{"formula": "GaMg", "sg": "Pm-3m", "xc": "PET-OMat-S (machine-learned potential)", "volume [Å³/atom]": 20, "measured": "GaMg (I41/a): volume = 19.16 Å³/atom (diffraction)"}
{"formula": "TiCsO6Cl", "sg": "P312", "case": "biaxially strained by -1.2% in the (0001) plane", "xc": "r2SCAN-L", "energy relative to the unstrained cell [meV/atom]": 3.703, "mean in-plane stress, positive in tension [GPa]": -2.842}